Simulation summary

[r²SCAN] zinc-blende ZnTe, +1.2% strain applied along the [110] axis: mean atomic volume = 29 Å³/atom; vs measured: unstrained ZnTe (F-43m): volume 28.22 Å³/atom (diffraction)
[HSE] ZrPd2 (I4/mmm): mean atomic volume = 17 Å³/atom
[vdW-DF-cx] BiAlCd2O6 (R3): mean atomic volume = 12 Å³/atom
[mBEEF] NaAcPH (P4/nmm): mean atomic volume = 21 Å³/atom
[DFT-LDA] Cu4RhTi (F-43m): mean atomic volume = 12 Å³/atom
[vdW-DF2] Ti3C (R-3c): mean atomic volume = 15 Å³/atom
[r²SCAN] Pd2AuSbSn (P3m1): mean atomic volume = 20 Å³/atom
[HSE] Ag3Pt5 (Amm2): mean atomic volume = 16 Å³/atom